Calculated properties

Formula & Space group & System & Functional & Remark & Result & measured \\
\hline
In6As5Sb & P3m1 & ε_biax = -4.5% in the (11-20) plane & DFT (PBEsol) & - & volume per atom 27.7 Å3/atom & - \\
Nb5ZrN6 & R32 & at 6 gigapascals & DFT (PBEsol) & - & volume per atom 10.4 Å3/atom & - \\
1T-cobalt ditelluride & - & - & rev-vdW-DF2 & - & volume per atom 22.4 Å3/atom & CoTe2 (Pnnm): volume = 21.60 Å³/atom (diffraction) \\
AlB3N4 & Imm2 & at 1.5 GPa & HSE06@PBE & - & theoretical Eg 3.80 eV & - \\
SnPbSr2O6 & P4/mmm & - & DFT (PBE) & doubtful & density of states within about 0.2 eV of the Fermi energy 0.019 states/eV per atom & - \\
SnSi5Ge6 & Pmm2 & - & revPBE & doubtful: the gap is so narrow that the bands may be inverted & hole effective mass (harmonic mean over directions) 0.151 mₑ & - \\
MnCoNi2 & Pmmm & - & MEAM (force field) & - & volume per atom 11.3 Å3/atom & - \\
rhombohedral trinickel carbide & - & - & DFT (PBE) & - & volume per atom 9.9 Å3/atom & - \\
TiZrHf2N4 & Cm & - & DFT (PBE) & - & density of states within about 0.2 eV of the Fermi energy 0.381 states/eV per atom & - \\
InSc5N6 & C2/m & ε_biax = +2% in the (001) plane & DFT (PBEsol) & - & theoretical Eg 0.59 eV & - \\
CuTa & P-6m2 & - & DFT (PBE) & - & density of states within about 0.2 eV of the Fermi energy 0.652 states/eV per atom; mean Fermi speed 4.723 10⁵ m/s & - \\
GeSc2Se2Te2 & I-4m2 & +1.5% uniaxial deformation along [100] & PET-OMAD-S (machine-learned potential) & - & volume per atom 25.9 Å3/atom & - \\
SnPbSbCl & Amm2 & - & DFT (LDA) & - & volume per atom 28.8 Å3/atom & - \\
TaNbAl6 & C2 & - & DFT (PBE) & doubtful: it includes the strain energy of another functional's geometry & energy difference ΔE with respect to the C2/m arrangement having 50% dissimilar-atom pairs -0.105 meV/atom & - \\
SrAl2ZrO6 & I-42m & - & DFT (LDA) & - & conduction-band effective mass 1.30 mₑ & - \\
AlGa2ScN4 & P-42m & at 4 gigapascals & DFT (PBEsol) & - & volume per atom 11.6 Å3/atom & - \\
InBAs2 & P-4m2 & - & DFT (r2SCAN) & - & lowest zone-centre optic mode frequency (negative when imaginary) 83.85 1/cm & - \\
Zn2PI & P3m1 & - & PBE+D3(BJ) & - & lowest zone-centre optic mode frequency (negative when imaginary) 46.58 1/cm & - \\
Cd4S2SeTe & Cm & ε_biax = -2% in the (001) plane & PET-OMat-S (machine-learned potential) & - & strain energy 4.607 meV/atom; mean in-plane normal stress in the tension-positive convention -1.284 GPa & - \\
In2Te3 & - & sheet, +2% biaxial strain in its plane & PBEsol+D3(BJ) & - & WF 5.31 eV & - \\
sodium lanthanum titanate & Fm-3m & with the lattice vectors of NaLaHf2O6 & rSCAN & - & theoretical Eg 1.87 eV & - \\
MoNbS4 & - & isolated sheet, uniaxial strain εyy = +3%, y in-plane and ⊥ shortest lattice vector & DFT (r2SCAN) & - & WF 6.17 eV & - \\
ZnHg7Se3Te5 & R3m & under biaxial strain of +2.25% in the (0001) plane, other dimensions fixed & Stillinger-Weber (force field) & - & strain energy 10.29 meV/atom; mean in-plane normal stress in the tension-positive convention 2.284 GPa & - \\
HgCdSSe & R3m & ε_biax = -2% in the (0001) plane & Stillinger-Weber (force field) & - & strain energy 7.826 meV/atom; mean in-plane normal stress in the tension-positive convention -2.428 GPa & - \\